Formula & Symmetry & Case & Theory & Result & experiment \\
\hline
EuZnGe & Immm & - & r2SCAN+D3(BJ) & magnetization M 2.33 Bohr magnetons per atom & EuZnGe (hexagonal ZrBeSi-type, P63/mmc): saturation moment per atom 2.333 μB (single crystal, in a saturating field, 1.8 K, SQUID magnetometry) \\
GdRh3B & Pm-3m & - & revPBE & calculated E_gap 0.00 eV & band gap 0 eV (metallic, no gap) \\
MgHgZnS3 & No. 156 & under biaxial strain of -2.4% in the (0001) plane & GGA-PBEsol & ε_⊥ (normal to the (0001) plane) 1.981 % & - \\
HfZrO4 & No. 4 & under biaxial strain of +1.6% in the (100) plane & revPBE & electron effective mass 1.37 m0 & - \\